Compound	Space group	Case	Method	Remark	Result	observed
Zn3Mo2O9	P21/m	Pb substituting for Mo (site 2 of 2), 1 in 4	LDA	doubtful: the moment doesn't fit the electron count, so bands are partly filled on this k-mesh	net spin magnetic moment per cell 1.136 μB; largest local magnetic moment (spin contribution) 0.540 μB	-
Sc4PtAu2Zn (11-20) surface	R-3m, #166	d_slab = 9.4 Å	PBEsol	-	surface energy per unit area 1.31 J m⁻²	-
V2Ir3Zn	P4/mmm	(101) surface, 10.7 Å film	optB88-vdW	doubtful: it includes the strain energy of another functional's geometry	surface energy per unit area 2.66 J m⁻²	-
MnPdP (100) surface	P4/nmm, #129	d_slab = 3.6 Å	HSE12s	doubtful: it includes the strain energy of another functional's geometry	surface energy per unit area 0.08 J m⁻²	-
hexagonal close-packed elemental ruthenium	-	substitutional lutetium impurity (LuRu), 1 out of 36	AM05	doubtful: it includes the strain energy of another functional's geometry	ΔE_sub 1.11 eV	-
TaNb4	I4/m	Mo substituting for Ta, 1 in 5	r2SCAN	-	electronic density of states near the Fermi level (within about 0.4 eV) 1.315 states/eV per atom	-
La4GeP2Se	P2/m	-	r2SCAN	-	a 7.517 Å; length of lattice vector b 4.317 Å; unit cell dimension c 7.527 Å	-
AlSiP3 (001) surface	Pnma, #62	d_slab = 9.1 Å	PBEsol	-	conduction band minimum below the vacuum level 4.92 eV	-
delafossite copper indium oxide	R-3m, #166	bromine-for-oxygen substitution (BrO), 1 out of 14	HSE06	doubtful: it includes the strain energy of another functional's geometry	ΔE_sub 4.18 eV	-
Fr3LuF6	I4/m, #87	neutral vacant francium site (VFr) (6-fold site), supercell of 30 atoms	r2SCAN	-	net spin magnetic moment per cell 1 μB; largest local magnetic moment (spin contribution) 0.127 μB	-
trilead tetraoxide	Pbam, #55	manganese-for-lead substitution (MnPb) (site 2 of 2), 1 out of 12	TASK	doubtful: the moment doesn't fit the electron count, so bands are partly filled on this k-mesh	computed largest energy gap near the Fermi level 1.394 eV; computed energy gap between occupied and unoccupied states 0.000 eV	undoped Pb3O4 (P42/mbc): band gap = 2.1 eV (diffuse reflectance spectroscopy)
NbNi3 (0001) surface	R-3m, #166	d_slab = 19.2 Å	HSE12	-	electron work function 4.97 eV	-
Mn6CN2 (11-20) surface	P-31m, #162	d_slab = 9.4 Å	optPBE-vdW	-	computed energy band gap 0.00 eV	-
wurtzite zinc telluride	P63mc, #186	hafnium-for-zinc substitution (HfZn), 1 out of 18	M05	-	computed largest energy gap near the Fermi level 1.608 eV; computed energy gap between occupied and unoccupied states 1.351 eV; net spin magnetic moment per cell 2 μB; largest local magnetic moment (spin contribution) 0.957 μB	ZnTe (P63mc): band gap = 2.3 eV (nanostructure, micro-photoluminescence of single nanowires at room temperature)
Ge3Si3N8	P-6	Bi substituting for Si, 1 in 6	HSE06	doubtful: a missing or small moment may come from starting with too little spin, or none	computed largest energy gap near the Fermi level 1.575 eV; computed energy gap between occupied and unoccupied states 0.000 eV; net spin magnetic moment per cell 0.000 μB; largest local magnetic moment (spin contribution) 0.000 μB	-
InGaAlAsSb2	P1, #1	-	r2SCAN	-	average distance d_avg from In to the 4 nearest atoms 2.745 Å	-
RuNi2Cu2Al5	Amm2, #38	-	PBEsol	-	computed energy band gap 0.00 eV	-
rubidium calcium hydride	Pm-3m, #221	-	HSEsol	-	VRH Poisson's ratio 0.189; longitudinal acoustic velocity (polycrystalline average) 4.782 km s⁻¹; polycrystalline transverse sound velocity 2.962 km s⁻¹; elastic Debye temperature θD 371.3 K	-
NiBi4 (100) surface	P4/nbm, #125	d_slab = 13.0 Å	PBEsol	-	average nearest-neighbor distance ⟨dNN⟩ 2.698 Å; film thickness (nucleus to nucleus) 11.89 Å; shortest nearest-neighbor distance 2.610 Å	-
Sr2Cu	-	(110)-oriented film, thickness ~8 Å, Au replacing the outermost Cu atoms	PBEsol	-	electronic density of states near the Fermi level (within about 0.2 eV) 1.064 states/eV per atom	-
SrCd6Ag4	P-6m2, #187	-	r2SCAN	-	volume per atom 22.4 A^3/atom	-
Mg6PSe5	R3m	far pair	r2SCAN	-	net spin magnetic moment per cell 2 μB; largest local magnetic moment (spin contribution) 0.464 μB; E_int of the pair (< 0 for attraction) -0.046 eV	-
alpha-ditantalum carbide	P-3m1, #164	lanthanum-for-tantalum substitution (LaTa), 1 out of 18	r²SCAN+D3(BJ)-ATM	-	electronic density of states near the Fermi level (within about 0.4 eV) 0.371 states/eV per atom	-
LaCu2Au	Cmcm, #63	-	optB86b-vdW	doubtful: it includes the strain energy of another functional's geometry	excess enthalpy over a mechanical mixture of P63/mmc LaAu3 and P63/mmc LaCu3 -25.87 meV/atom	-